Simulation summary

Task: estimate the PBEsol result for a neutral copper antisite on the nickel site (site 1 of 2) in Ni$_{2}$CuAl$_{3}$ [P2$_{1}$/m] (24-atom supercell, referenced to the pure elements).
Answer: formation enthalpy 1.0 eV

Q: What does DD-RSH-CAM give for AgAlSe$_{2}$ [P$\bar{4}$m2]?
A: The computed largest gap near E$_{F}$ is 2.255 eV and the computed HOMO-LUMO energy gap ΔE$_{HL}$ is 2.255 eV.
Experiment gives AgAlSe2 (I-42d) a band gap of 2.7 eV (powder, diffuse reflectance).

Q: What does HISS give for a zinc-for-iron substitution (site 4 of 5) in Fe$_{5}$Co$_{3}$B$_{4}$ [Cm] (1-in-15 replacement)?
A: The N(E) within ~0.4 eV of E$_{F}$ is 0.234 states/eV per atom, the spin polarisation in the vicinity of the Fermi level is -8.23 %, the cell spin magnetic moment is 52.94 μ_B and the max. atomic spin moment m$_{s}$ is 3.200 μ_B.

Q: What does BLYP give for Ag$_{6}$Cu$_{5}$Al [Amm2]?
A: The N(E) within ~0.4 eV of E$_{F}$ is 0.304 states/eV per atom.

Q: What does r2SCAN+rVV10 give for SrSnO$_{3}$ [P2$_{1}$/m]?
A: The computed largest gap near E$_{F}$ is 2.799 eV and the computed HOMO-LUMO energy gap ΔE$_{HL}$ is 2.799 eV.
In the lab, SrSnO3 (perovskite, Pnma) shows an optical gap of 4.06 eV.

Task: estimate the SOGGA result for Fe$_{6}$ZrGe$_{4}$ [R$\bar{3}$m] (remark: not the ground state).
Answer: magnetization M 1.2 μ_B/atom

Q: What does r2SCAN give for the (001) surface of NiAuSn4 [P21/c] (6.6 Å film)?
A: The average nearest-neighbor distance ⟨d$_{NN}$⟩ is 2.610 Å, the height difference between the highest and lowest nuclei in the film is 4.253 Å and the separation of the closest pair of atoms is 2.544 Å.

Q: What does r2SCAN give for a neutral Sn vacancy (site 4 of 6) in Sn6GeSi5 [P3m1] (36-atom cell) (remark: doubtful)?
A: The cell spin magnetic moment is 0.104 μ_B and the max. atomic spin moment m$_{s}$ is 0.011 μ_B.

Task: estimate the LAK result for CaPdO$_{3}$ [P6$_{3}$22].
Answer: heat of formation -1.7 eV atom⁻¹

Task: estimate the HSE06 result for Gd substituting for Cd in CdSiP2 [I-42d] (1 in 8) (remark: doubtful).
Answer: cell spin magnetic moment 7.75 μ_B and max. atomic spin moment m$_{s}$ 7.189 μ_B

Task: estimate the r2SCAN+D4 result for Ba4BO7 [P1] (middle pair).
Answer: computed largest gap near E$_{F}$ 2.362 eV and computed HOMO-LUMO energy gap ΔE$_{HL}$ 0.205 eV

Task: estimate the r2SCAN+D3(BJ) result for Be substituting for Se (site 1 of 2) in gamma-InSe [R3m] (1 in 14).
Answer: cell spin magnetic moment 2 μ_B

Q: What does r2SCAN+D3(BJ) give for a neutral Ga-on-Sc antisite in ScRuGa5 [P4/mmm] (28-atom cell, from the pure elements)?
A: The formation enthalpy is 3.9 eV.

Q: What does HSE06 give for PdZn$_{3}$(111) surface [Pm$\bar{3}$m] (8.8 Å thick)?
A: The N(E) within ~0.2 eV of E$_{F}$ is 0.377 states/eV per atom.

Q: What does r2SCAN+D3(BJ) give for HfZrTi$_{2}$S$_{8}$ [P$\bar{1}$] (remark: doubtful: the cell and its end members may not have kept one structure)?
A: The mixing energy relative to ZrTiS$_{4}$ and HfTiS$_{4}$ in the C2/m structure is 0.225 meV/atom.

Task: estimate the HISS result for Y$_{3}$Pt(001) surface [Pnma] (12.9 Å thick).
Answer: vacuum work function 3.5 eV

Q: What does PET-OMat-S+D3(BJ) (machine-learned potential) give for a neutral zinc antisite on the tellurium site (next to 3 Cd and 1 Zn) in MgCd$_{3}$ZnTe$_{5}$ [Cm] (30-atom supercell, referenced to the pure elements)?
A: The formation enthalpy is 3.1 eV.

Q: What does HSE06 give for TiInAl$_{2}$N$_{4}$ [Pm]?
A: The magnetization M is 0.1 μ_B/atom.

Task: estimate the HSEsol result for an indium-for-silicon substitution in CrB-type YSi (1-in-16 replacement).
Answer: N(E) within ~0.4 eV of E$_{F}$ 0.436 states/eV per atom

Task: estimate the PBEsol result for CaNiO [P42/mmc].
Answer: atomic volume 14 Å^3/atom

Q: What does HSE06 give for Ti$_{5}$Ir$_{6}$Zn(001) surface [Immm] (18.5 Å thick)?
A: The N(E) within ~0.2 eV of E$_{F}$ is 0.492 states/eV per atom.

Task: estimate the PET-MAD-S 1.6 (machine-learned potential) result for Ta$_{3}$Au$_{2}$ [I4/mmm].
Answer: Voigt–Reuss–Hill shear modulus 62.94 GPa, Hill Young's modulus E$_{H}$ 169.2 GPa, C$_{11}$ 218.0 GPa, C$_{12}$ 171.9 GPa, C$_{13}$ 145.6 GPa and C$_{33}$ 267.9 GPa

Q: What does PBEsol give for PtPdTe$_{4}$(110) surface [C2/m] (7.9 Å thick)?
A: The vacuum work function is 4.7 eV.

Task: estimate the PBEsol result for RbAgF$_{2}$ [R$\bar{3}$m].
Answer: cell parameter a 4.096 Å, length of lattice vector c 20.55 Å, mass per unit volume 3.859 g/cc, average nearest-neighbor distance ⟨d$_{NN}$⟩ 2.199 Å and separation of the closest pair of atoms 2.014 Å